[r2SCAN+rVV10] YUTe6 (space group #38): formation energy per atom = -0.95 eV/atom
[r2SCAN] beta-BiF3, no spin: formation energy per atom = -2.61 eV/atom; vs experiment: BiF3 (Pnma): formation enthalpy = -899.6 kJ/mol (solution calorimetry)
[LDA] ZrGe (space group Pnma): formation energy per atom = -0.91 eV/atom
[r2SCAN] ZrNi2Ge3 (space group I4/mmm): formation energy per atom = -0.49 eV/atom
[HSE06] CaMg7V8O16 (space group #2): formation energy per atom = -2.64 eV/atom
[r2SCAN] Bi12Ta3WO28 (space group #1): formation energy per atom = -1.82 eV/atom
[r2SCAN] Sr2Si3 (space group #63): formation energy per atom = -0.45 eV/atom
[r2SCAN+U] Li4Ni3MnFe2W2O16 (space group #8): formation energy per atom = -1.91 eV/atom